Crystal & Space group & System & Functional & Remark & Bulk modulus [GPa] & measured \\
\hline
Bi2InAu2Ag & P-4m2 & - & WC & - & 79 & - \\
ZnAuRhV & I-4m2 & - & PET-OMat-S (machine-learned potential) & - & 156 & - \\
TlLaS2 & R-3m & - & PBEsol & - & 46 & - \\
NiPt6Fe5 & Cmmm & - & PET-OMat-S (machine-learned potential) & - & 194 & - \\
Pt5W & P4/mmm & on the lattice of CrPt5 & MACE-MPA-0 (machine-learned potential) & - & 317 & - \\
Tl6Zr & Fm-3m & on the lattice of ZrIn6 & LDA & - & 95 & - \\
CuAuK2Se2 & C2/m & - & PBEsol & - & 18 & - \\
ordered Nb0.5Ta1.5C & C2/m & - & PET-MAD-S 1.6 (machine-learned potential) & - & 241 & - \\
Ga2MnS4 & P-3m1 & - & rVV10 & not the ground state & 41 & - \\
BiInRbH & P3m1 & on the lattice of RbGaBiH & PBEsol & - & 32 & - \\
CdTl2SiS4 & I-42m & on the lattice of Tl2CdGeS4 & PBEsol & - & 32 & - \\
Ba5SrLa2Cd8 & I4/mmm & - & PET-MAD-S 1.6 (machine-learned potential) & - & 29 & - \\
NiCoV2Si2 & P-4m2 & - & MACE-MPA-0 (machine-learned potential) & - & 185 & - \\
RuGe & Pnma & - & PBEsol & - & 210 & - \\
ordered Sn0.5Ge0.1875Si0.3125 & Pm & - & PET-OMAD-S (machine-learned potential) & - & 54 & - \\
AlSc4SiNO8 & P21/c & - & r²SCAN & - & 164 & - \\
C24H15F6O8PSe8 & P-1 & - & r2SCAN+D3(BJ) & - & 17 & - \\
ordered FeAl1.5Ga0.5 & C2 & - & PBEsol & - & 158 & - \\
MoNb4Ti & F-43m & - & PET-OMat-S (machine-learned potential) & - & 168 & - \\
Fe & Fm-3m & - & PBEsol & doubtful & 300 & Fe (Im-3m): bulk modulus = 170 GPa (293 K) \\
Zn3Hg2MgS6 & Cm & - & PET-OMAD-S (machine-learned potential) & - & 65 & - \\
AlZnBa2 & Imm2 & - & MACE-MPA-0 (machine-learned potential) & - & 25 & - \\
PdTe2 & Pa-3 & - & LDA & - & 98 & PdTe2 (trigonal layered CdI2-type, P-3m1): bulk modulus = 62.9 GPa (powder, 300 K, high-pressure XRD) \\
Fe3Se4 & Fd-3m & - & SevenNet-0 (machine-learned potential) & not the ground state & 45 & - \\